DFT results

With PBEsol, we obtain for V_{Ni}⁰ (next to 2 Pt and 6 Sn) in Pt₂Ni₃Sn₄ (P3m1, #156) (36 atoms/cell) a density of states within about 0.4 eV of the Fermi level of 0.455 states/eV per atom. With PBEsol, we obtain for V_{As}⁰ (next to 2 Al, 1 Ga and 1 In) in In₃Ga₂Al₃As₈ (P222, #16) (32 atoms/cell) a computed gap between filled and empty levels of 0.000 eV. With PBEsol+DMFT, we obtain for orthorhombic YNiO₃ perovskite a largest lasting moment of a d shell in the paramagnet of 0.661 μB, a largest instantaneous moment of a d shell of 1.382 μB and a mass enhancement of the quasiparticles of 2.879. Calculations on Inᵢ⁰ in InCrGaF₆ (C2, #5) (27 atoms/cell) with r²SCAN yield a computed widest gap near the Fermi level of 0.993 eV and a computed gap between filled and empty levels of 0.993 eV. With HLE16, we obtain for VSe (Cmcm, #63) a largest spin moment on one atom of 2.929 μB. Calculations on La2Pd4AuSb3 (C222) with HSE06 yield a density of states within about 0.4 eV of the Fermi level of 0.319 states/eV per atom. With HSE06, we obtain for Re_{Pb} in B1 PbS (1-in-16 replacement) (remark: doubtful) a net spin moment of the cell of 4.98 μB. With r2SCAN+D3(BJ), we obtain for V_{H}⁰ (site 2 of 2) in CaH₂ZnSiO₅ (Cc, #9) (40 atoms/cell) a net spin moment of the cell of 1 μB and a largest spin moment on one atom of 0.332 μB. Calculations on Ta₃TiVC₅ (I4mm, #107) with HSE06 yield a computed band gap of 0.0 eV. Calculations on VO₂ (I4/m, #87) with r²SCAN yield a volume of 12 Å³/atom. When VO2 (P21/c) is measured, the volume is 9.84 Å³/atom (diffraction). With r2SCAN+rVV10, we obtain for Mn2CoS3O3 (Cm) a volume of 13 Å³/atom. Calculations on a (0 1 0)-oriented surface of MgCd₃HgTe₅ (Cm, #8) (6.9 Å thick) with HSE06 yield an ionization energy of 5.7 eV.